DFT results

Crystal  Symmetry  System  Functional  Remark  Result  measured
InGa2Al2Sb5 (indium gallium aluminum antimonide)  Imm2  pressure: 6 GPa  PBE+D3(BJ)  -  volume 27.5 Å³/atom  -
Hg2SSe  P3m1  -  SevenNet-l3i5 (machine-learned potential)  without LO-TO splitting  highest zone-center phonon 248 cm-1  -
VNbSe4 (vanadium niobium selenide)  Cmmm  -1% isotropic strain within the (001) plane  MS2  -  computed band gap 0.00 eV  -
MnP-type CrP  Pnma  +1.5% biaxial strain in the (001) plane, other dimensions held  PBEsol  -  density of states within about 0.2 eV of the Fermi level 0.857 states/eV per atom; energy relative to the unstrained cell 7.672 meV/atom; mean in-plane stress, positive in tension 6.916 GPa  -
Cd2AsI  P3m1  -  PBE  -  elastic constant C44 1.99 GPa  -
SnSiGe2  R3m  -1% biaxial strain in the (10-10) plane  PW91  -  density of states within about 0.2 eV of the Fermi level 0.041 states/eV per atom  -
SiC (silicon carbide)  C2/c  -  TASK  doubtful: the gap is so narrow that the bands may be crossed or inverted  computed band gap 0.13 eV  SiC (4H, P63mc): band gap 3.2 eV (indirect)
Co2ZrSi6 (cobalt zirconium silicide)  P-3m1  -  PBEsol  -  density 4.849 g/cm³; mean distance to the nearest neighbour 2.322 Å; lattice constant a 3.662 Å; lattice constant c 11.14 Å; mean distance from the Zr site to its 8 nearest neighbours 2.803 Å  -
HfWO4 (hafnium tungsten oxide)  P4/mmm  -  PET-MAD-S 1.6 (machine-learned potential)  -  volume 10.3 Å³/atom  -
half-Heusler yttrium platinum bismuthide  -  -4.5% isotropic strain within the (111) plane  PBEsol  without LO-TO splitting  highest zone-center phonon 183 cm-1  -
SnCdO2 (tin cadmium oxide)  P4mm  -  rVV10  -  computed band gap 0.71 eV  -
K4ZnSb2 (potassium zinc antimonide)  C222_1  -  WC  without LO-TO splitting  highest zone-center phonon 294 cm-1  -
Co6HfZr2Si6  C2/m  -  LDA  -  volume 12.8 Å³/atom  -
In2PBr  P-6m2  -  HSE06  -  computed smallest direct gap 1.162 eV  -
GeSiO4  P-3m1  -  mBJ  -  computed smallest direct gap 6.263 eV  -
BaMgSn2O6 (barium magnesium tin oxide)  P4/mmm  -  PBEsol  doubtful  hole mass (harmonic mean over directions) 1.518 m_e  -
WVO4 (tungsten vanadium oxide)  Cmmm  -2% strain applied along the [100] axis  PBE  -  magnetic moment 0.00 μB/atom  -
matlockite-type BaFBr  P4/nmm  +2.4% uniaxial strain along [110], other dimensions held  PBE  -  energy relative to the unstrained cell 3.058 meV/atom; uniaxial stress, positive in tension 1.493 GPa  -
NbTa2CN2  Cm  Cm ordered phase, 56% dissimilar pairs  PET-OMat-S (machine-learned potential)  -  formation energy -0.86 eV/atom  -
calcite-type VBO3  R-3c  -1% biaxial strain in the (0001) plane  PBEsol  -  volume 8.7 Å³/atom  unstrained VBO3 (R-3c): volume 8.64 Å³/atom (diffraction)
CaCd2ZnO4 (calcium cadmium zinc oxide)  P1  -  PBEsol  -  electron effective mass 0.16 m_e  -
PbZnSe2  P3m1  -  LDA  -  formation energy -0.46 eV/atom  -
intermetallic Ta3V  P2/m  -1.6% isotropic strain within the (001) plane  PBEsol  -  longest distance from Ta to its first shell of neighbours 3.359 Å; strain normal to the (001) plane 1.844 %  -
In5AlP6  P-4m2  -2.4% uniaxial strain along [001]  MACE-MPA-0 (machine-learned potential)  -  energy relative to the unstrained cell 2.345 meV/atom; uniaxial stress, positive in tension -1.187 GPa  -
intermetallic CsMgBi  P4/nmm  -  LDA  -  bulk modulus 22 GPa  -
AlGa5P4As2  P3m1  -  WC  -  hole mass (harmonic mean over directions) 0.168 m_e  -
intermetallic Al2Pb  I4/mmm  -  PBE+D3(BJ)  -  formation energy 0.24 eV/atom  -
InGaAl2N4 (indium gallium aluminum nitride)  Cm  -  PBE  -  computed smallest direct gap 1.573 eV  -
MoWN2 (molybdenum tungsten nitride)  Pmm2  -  PBEsol  -  volume 10.0 Å³/atom  -
Co3PtSi8 (cobalt platinum silicide)  C2/m  -  PBEsol  -  mean distance from the Pt site to its 8 nearest neighbours 2.467 Å  -
Ga6PAs5  Cm  under biaxial strain of -2.25% in the (001) plane, other dimensions fixed  GFN1-xTB (tight binding)  -  energy relative to the unstrained cell 10.56 meV/atom; mean in-plane stress, positive in tension -3.420 GPa  -
Na2LiMnF6 (sodium lithium manganese fluoride)  Fm-3m  -  PBEsol  -  formation energy -2.64 eV/atom  -